First-principles data

Calculations on cubic ordered Cd₀.₇₅Zn₀.₂₅Te in P4̄3m, No. 215 with r2SCANh yield a calculated lowest direct band-gap energy E_dir of 1.791 eV.
With rVV10, we obtain for trigonal bismuth sulfochloride (BiSCl) in P3m1, No. 156 a calculated lowest direct band-gap energy E_dir of 1.484 eV. Experimentally, BiSCl (Pnma) has a band gap of 1.89 eV (experimental value quoted from Springer Materials).
With r2SCAN50, we obtain for BaSr2Te3 in P-3m1 a calculated lowest direct band-gap energy E_dir of 5.237 eV.
With DFT-HSE06, we obtain for CSi7 in I-42m a calculated lowest direct band-gap energy E_dir of 0.982 eV.